DFT results

Pt₃Hf₂Se₁₀ (space group No. 164), using the Ti₂Pt₃Se₁₀ cell parameters by LDA (VWN) => density of states within about 0.4 eV of the Fermi level 0.209 states/eV per atom
NbSb2O6 (space group Pbca) by DFT (LDA) => density of states within about 0.4 eV of the Fermi level 0.278 states/eV per atom
Al₃LaC₃ (space group No. 194) by BLYP => density of states within about 0.4 eV of the Fermi level 0.154 states/eV per atom
Co3C (space group Pnma), -1.2% uniaxial strain along [100] by DFT-PBEsol => density of states within about 0.4 eV of the Fermi level 1.111 states/eV per atom, spin polarisation near the Fermi level -47.85 %, largest spin moment on one atom 0.987 μB, energy relative to the unstrained cell 1.342 meV/atom, uniaxial stress, positive in tension -4.048 GPa
TaSi₅Ge₆ (space group No. 115), at 4 GPa by DFT-PBE => density of states within about 0.4 eV of the Fermi level 0.316 states/eV per atom
NiPdPtFe (space group No. 25), (001) in-plane biaxial strain of +3.6%, no out-of-plane cell relaxation by DFT-PBE => density of states within about 0.4 eV of the Fermi level 1.026 states/eV per atom, spin polarisation near the Fermi level -56.54 %, largest spin moment on one atom 3.256 μB, energy relative to the unstrained cell 40.04 meV/atom, mean in-plane stress, positive in tension 12.07 GPa
Re₃VZrHf (space group No. 186), biaxially strained by -1.5% in the (0001) plane by LAK => density of states within about 0.4 eV of the Fermi level 0.628 states/eV per atom
Bi₂NiFe (space group No. 65), +1.2% uniaxial deformation along [100] by DFT-PBEsol => density of states within about 0.4 eV of the Fermi level 0.849 states/eV per atom, spin polarisation near the Fermi level -31.47 %, largest spin moment on one atom 2.397 μB, energy relative to the unstrained cell 0.764 meV/atom, uniaxial stress, positive in tension 1.085 GPa
AlW₃C₂ (space group No. 194), biaxially strained by +2.25% in the (0001) plane by DFT-PBE => density of states within about 0.4 eV of the Fermi level 0.599 states/eV per atom
W5MoN6 (space group Imm2), +4.5% biaxial strain in the (001) plane by rSCAN => density of states within about 0.4 eV of the Fermi level 0.395 states/eV per atom
ZrTi2MoSi8 (space group C222), -1.2% uniaxial strain along [001] by rev-vdW-DF2 => density of states within about 0.4 eV of the Fermi level 0.352 states/eV per atom
Sb₁₀Se₃ (space group No. 166) by vdW-DF-C09 => density of states within about 0.4 eV of the Fermi level 0.175 states/eV per atom
Pd₃Ca₂Ba₂ZnO₈ (space group No. 123) by DFT-PBEsol => density of states within about 0.4 eV of the Fermi level 0.230 states/eV per atom
Ag3CuAl8 (space group C222), +1.6% biaxial strain in the (001) plane by PBE+D3(BJ) => density of states within about 0.4 eV of the Fermi level 0.335 states/eV per atom
Hf3Zr3SiC2N3 (space group Cm), +1.6% biaxial strain in the (001) plane, other dimensions held by DFT (LDA) => density of states within about 0.4 eV of the Fermi level 0.287 states/eV per atom
CdCrO2 (space group Cmmm) by DFT-PBE => density of states within about 0.4 eV of the Fermi level 0.239 states/eV per atom, spin polarisation near the Fermi level -23.81 %
Hf₃CN₂ (space group No. 12) by rSCAN => density of states within about 0.4 eV of the Fermi level 0.246 states/eV per atom
Nb₂TaVN₄ (space group No. 187), P6̄m2 ordering, 9% unlike pairs by DFT-PBEsol => density of states within about 0.4 eV of the Fermi level 0.171 states/eV per atom, energy relative to the P3m1 order with 9% unlike pairs -0.142 meV/atom
Ta₂SrLi₂S₇ (space group No. 139), at 2 GPa by DFT-PBE (remark: doubtful: the average over energy may be far from the value at the Fermi level itself, and can even change the other way) => density of states within about 0.4 eV of the Fermi level 0.145 states/eV per atom
GaFe₂Mn (space group No. 139) by DFT-r2SCAN => density of states within about 0.4 eV of the Fermi level 0.926 states/eV per atom, spin polarisation near the Fermi level -28.49 %, largest spin moment on one atom 3.469 μB
AuMnSb (space group I-4m2) by DFT-PBEsol => density of states within about 0.4 eV of the Fermi level 0.282 states/eV per atom, largest spin moment on one atom 4.046 μB [expt.: AuMnSb (F-43m): ordered moment = 4.2 μB (for Mn)]
Ti4Se5Te3 (space group Pm) by r2SCAN+D3(BJ) => density of states within about 0.4 eV of the Fermi level 0.373 states/eV per atom
PbSiCSn (space group No. 156), at 8 GPa by DFT (LDA) => density of states within about 0.4 eV of the Fermi level 0.333 states/eV per atom
CuAgO₄ (space group No. 74), +2% uniaxial deformation along [010] by DFT (LDA) => density of states within about 0.4 eV of the Fermi level 0.784 states/eV per atom, largest spin moment on one atom 0.014 μB
tritungsten carbide (space group No. 62), biaxially strained by -2.4% in the (010) plane by WC => density of states within about 0.4 eV of the Fermi level 0.473 states/eV per atom
GeSi₃C₃Sn (space group No. 156), biaxially strained by +1% in the (0001) plane by rev-vdW-DF2 => density of states within about 0.4 eV of the Fermi level 0.137 states/eV per atom, energy relative to the unstrained cell 2.767 meV/atom, mean in-plane stress, positive in tension 3.236 GPa
VTaCN (space group No. 174) by DFT-PBEsol => density of states within about 0.4 eV of the Fermi level 0.417 states/eV per atom
AuInSn (space group Amm2), +1% uniaxial strain along [001] by DFT-r2SCAN => density of states within about 0.4 eV of the Fermi level 0.355 states/eV per atom, energy relative to the unstrained cell 0.289 meV/atom, uniaxial stress, positive in tension 0.526 GPa
Ti₂W₂S₃Se₅ (space group No. 156) by vdW-DF-cx => density of states within about 0.4 eV of the Fermi level 0.245 states/eV per atom
Bi₃Ni₄Sb (space group No. 187) by DFT-PBEsol => density of states within about 0.4 eV of the Fermi level 0.601 states/eV per atom
AlV₂O₄ (space group No. 74) by LAK => density of states within about 0.4 eV of the Fermi level 0.233 states/eV per atom, spin polarisation near the Fermi level 99.98 %, largest spin moment on one atom 2.340 μB
Cu5Pb2O6 (space group P-31m) by DFT-PBE => density of states within about 0.4 eV of the Fermi level 0.572 states/eV per atom